r²SCAN run on CrVB4 (space group I-4m2, #119) finished: resistivity times mean free path along worst axis = 80.8 ×10⁻¹⁶ Ω m²
r2SCAN+U run on Ir3CuBa2O12 (space group P-1, #2) finished: net spin moment (with spin-orbit coupling) = 0.19 μB per formula unit
HSE run on ZnFeC2O6 (space group P-1, #2) finished: sizes of the largest moments within atomic spheres (Fe) = 3.51 μB
r2SCAN+rVV10 run on Ag2CeBa2Se5 (space group C2/m, #12) finished: band centre from the valence band top (filled shells, Ce 4f) = -0.99 eV, electrons per atom (filled shells, Se 4p) = 4.9, band centre from the valence band top (filled shells, Se 4p) = -2.14 eV
r2SCAN+rVV10 run on Na2SbAsTe4 (space group P2/m, #10) finished: formation energy = -0.5 eV per atom
r²SCAN run on Zr3Co2Zn3 (space group P-62m) finished: log moment slope with log volume = 3.74, hydrostatic bulk modulus = 115 GPa
r²SCAN run on BiLaSrBaO6 (space group Pc, #7) finished: electrons per atom (filled shells, Ba 5p) = 5.9, band centre from the valence band top (filled shells, Ba 5p) = -10.26 eV, electrons per atom (filled shells, La 5d) = 1.2, band centre from the valence band top (filled shells, La 5d) = -1.72 eV, electrons per atom (filled shells, La 4f) = 0.2, band centre from the valence band top (filled shells, La 4f) = -1.01 eV
r2SCAN+U run on K3CoN6O12 (space group Fm-3, #202) finished: volume = 13 Å³ per atom [experimental value: volume = 13.01 Å³/atom (diffraction)]